{"compound": "B2 NiAl", "space_group": "Pm-3m", "method": "GGA-PBE", "electronic density of states near the Fermi level (within about 0.2 eV) [states/eV per atom]": 0.425, "VRH shear modulus G [GPa]": 71.68, "Hill-averaged Young's modulus [GPa]": 186.9, "C11 [GPa]": 204.4, "C12 [GPa]": 136.1, "C44 [GPa]": 117.2, "experiment": "shear modulus = 71.5 GPa (polycrystal, 295 K), Young's modulus = 188 GPa (B2, polycrystal, 298 K, stoichiometric), C11 = 211.5 GPa (single crystal), C12 = 137 GPa, C44 = 113 GPa (β2 (CsCl type), single crystal, 298 K)"}
{"compound": "B2 MgAu", "system": "-1.5% biaxial strain in the (111) plane", "method": "GGA-PBE", "electronic density of states near the Fermi level (within about 0.2 eV) [states/eV per atom]": 0.287, "average electron speed at the Fermi level [10⁵ m/s]": 13.37, "E_strain [meV per atom]": 4.303, "average in-plane normal stress (+ tensile, − compressive) [GPa]": -2.634}
{"compound": "θ-dinickel silicide", "space_group": "P63/mmc", "system": "at 10 GPa", "method": "LAK", "electronic density of states near the Fermi level (within about 0.2 eV) [states/eV per atom]": 0.527}
{"compound": "A15 Nb3Ga", "space_group": "Pm-3n", "system": "+3% uniaxial strain along [001]", "method": "LDA", "electronic density of states near the Fermi level (within about 0.2 eV) [states/eV per atom]": 1.474}
{"compound": "Ti3Cu2Al2", "space_group": "I4mm", "method": "GGA-PBEsol", "electronic density of states near the Fermi level (within about 0.2 eV) [states/eV per atom]": 0.705}
{"compound": "Ti2Ge2TeO", "space_group": "P4mm", "method": "GGA-PBE", "remark": "doubtful", "electronic density of states near the Fermi level (within about 0.2 eV) [states/eV per atom]": 0.243}
{"compound": "MgIrAs2", "space_group": "R3m", "method": "GGA-PBE", "electronic density of states near the Fermi level (within about 0.2 eV) [states/eV per atom]": 0.535, "average electron speed at the Fermi level [10⁵ m/s]": 4.727}
{"compound": "Sn4Ge3Si3", "space_group": "R3m", "system": "+5.4% shear strain between [11-20] and [0001]", "method": "revTPSS", "electronic density of states near the Fermi level (within about 0.2 eV) [states/eV per atom]": 0.124}
{"compound": "Pd3Ag3Sn2", "space_group": "Pmm2", "system": "+3% biaxial strain in the (001) plane", "method": "GGA-PBE", "electronic density of states near the Fermi level (within about 0.2 eV) [states/eV per atom]": 0.382, "average in-plane normal stress (+ tensile, − compressive) [GPa]": 3.166}
{"compound": "HfTe2 (hafnium ditelluride)", "system": "sheet, on the lattice of VTe2", "method": "LDA", "remark": "doubtful", "electronic density of states near the Fermi level (within about 0.2 eV) [states/eV per atom]": 0.603}
{"compound": "Sr2Pd2Zn", "space_group": "C2/c", "method": "r²SCAN", "electronic density of states near the Fermi level (within about 0.2 eV) [states/eV per atom]": 0.423}
{"compound": "MnFe2Ni3", "space_group": "P2/m", "system": "-2.25% biaxial strain in the (001) plane", "method": "WC", "electronic density of states near the Fermi level (within about 0.2 eV) [states/eV per atom]": 1.025, "DOS spin polarization near EF [%]": 29.08, "highest spin magnetic moment among all atomic sites [Bohr magnetons]": 2.321}
{"compound": "NbAlN2", "space_group": "P3m1", "system": "at 12 GPa", "method": "GGA-PBE", "electronic density of states near the Fermi level (within about 0.2 eV) [states/eV per atom]": 0.479, "average electron speed at the Fermi level [10⁵ m/s]": 3.013}
{"compound": "hexagonal close-packed niobium metal", "method": "LDA", "electronic density of states near the Fermi level (within about 0.2 eV) [states/eV per atom]": 1.318}
{"compound": "AuCuSn2", "space_group": "Pmma", "method": "GGA-PBE", "electronic density of states near the Fermi level (within about 0.2 eV) [states/eV per atom]": 0.349}
{"compound": "Ni4GeSi", "space_group": "P-6m2", "system": "at 7.5 GPa", "method": "GGA-PBE", "electronic density of states near the Fermi level (within about 0.2 eV) [states/eV per atom]": 0.555}
{"compound": "rock-salt scandium mononitride", "space_group": "Fm-3m", "method": "GGA-PBEsol", "electronic density of states near the Fermi level (within about 0.2 eV) [states/eV per atom]": 0.031, "VRH shear modulus G [GPa]": 166.3, "Hill-averaged Young's modulus [GPa]": 396.3, "C11 [GPa]": 429.3, "C12 [GPa]": 106.4, "C44 [GPa]": 169.7}
{"compound": "WP2 (tungsten diphosphide)", "space_group": "C2/m", "system": "+1.6% uniaxial strain along [010]", "method": "GGA-PBE", "electronic density of states near the Fermi level (within about 0.2 eV) [states/eV per atom]": 0.293}
{"compound": "HfZrN2", "space_group": "P-6m2", "system": "-1.6% uniaxial strain along [1-100]", "method": "GGA-PBEsol", "electronic density of states near the Fermi level (within about 0.2 eV) [states/eV per atom]": 0.264, "E_strain [meV per atom]": 4.374, "axial stress under uniaxial loading (tensile positive) [GPa]": -7.509}
{"compound": "Cs2TlMnF6", "space_group": "Fm-3m", "method": "GGA-PBE", "electronic density of states near the Fermi level (within about 0.2 eV) [states/eV per atom]": 0.381, "DOS spin polarization near EF [%]": 100, "highest spin magnetic moment among all atomic sites [Bohr magnetons]": 3.705}
{"compound": "ThSb2 (thorium diantimonide)", "space_group": "P4/nmm", "system": "+0.75% biaxial strain in the (110) plane", "method": "GGA-PBEsol", "electronic density of states near the Fermi level (within about 0.2 eV) [states/eV per atom]": 0.394, "E_strain [meV per atom]": 1.661, "average in-plane normal stress (+ tensile, − compressive) [GPa]": 1.248}
{"compound": "NbWTe4", "space_group": "P-6m2", "method": "rVV10", "electronic density of states near the Fermi level (within about 0.2 eV) [states/eV per atom]": 0.573, "VRH shear modulus G [GPa]": 23.24, "Hill-averaged Young's modulus [GPa]": 58.15, "C11 [GPa]": 102.6, "C12 [GPa]": 31.23, "C13 [GPa]": 16.56}
{"compound": "Co (cobalt)", "space_group": "Fd-3m", "method": "WC", "electronic density of states near the Fermi level (within about 0.2 eV) [states/eV per atom]": 1.163, "DOS spin polarization near EF [%]": -73.03, "highest spin magnetic moment among all atomic sites [Bohr magnetons]": 1.849, "experiment": "Co (phase not stated): ordered moment = 1.71 μB (for Co, net of 3d and 4s parts, neutron diffraction)"}
{"compound": "HfWTi2Si4", "space_group": "Pm", "system": "+2% uniaxial strain along [010]", "method": "GGA-PBE", "electronic density of states near the Fermi level (within about 0.2 eV) [states/eV per atom]": 0.620}
{"compound": "L12 InPt3", "space_group": "Pm-3m", "method": "r2SCAN+rVV10", "electronic density of states near the Fermi level (within about 0.2 eV) [states/eV per atom]": 0.722, "average electron speed at the Fermi level [10⁵ m/s]": 4.121, "VRH shear modulus G [GPa]": 74.75, "Hill-averaged Young's modulus [GPa]": 202.3, "C11 [GPa]": 299.6, "C12 [GPa]": 194.2}
{"compound": "AgPt3B", "space_group": "P6/mmm", "method": "r²SCAN", "electronic density of states near the Fermi level (within about 0.2 eV) [states/eV per atom]": 0.323}
{"compound": "CdPbPCl", "space_group": "P3m1", "method": "RPBE", "electronic density of states near the Fermi level (within about 0.2 eV) [states/eV per atom]": 0.260}
{"compound": "NaMg4Sc", "space_group": "F-43m", "method": "GGA-PBEsol", "electronic density of states near the Fermi level (within about 0.2 eV) [states/eV per atom]": 0.869}
{"compound": "SnSi3C2Ge2", "space_group": "Cm", "method": "LDA", "electronic density of states near the Fermi level (within about 0.2 eV) [states/eV per atom]": 0.065}
{"compound": "TaCuS2", "space_group": "P63mc", "system": "+3% biaxial strain in the (0001) plane, other dimensions held", "method": "LDA", "remark": "doubtful", "electronic density of states near the Fermi level (within about 0.2 eV) [states/eV per atom]": 0.050}
{"compound": "WVO4", "space_group": "I-4m2", "method": "GGA-PBEsol", "electronic density of states near the Fermi level (within about 0.2 eV) [states/eV per atom]": 0.342}
{"compound": "WMo3N2", "space_group": "Imm2", "system": "+1.5% biaxial strain in the (001) plane", "method": "GGA-PBE", "electronic density of states near the Fermi level (within about 0.2 eV) [states/eV per atom]": 0.624, "E_strain [meV per atom]": 6.863, "average in-plane normal stress (+ tensile, − compressive) [GPa]": 5.239}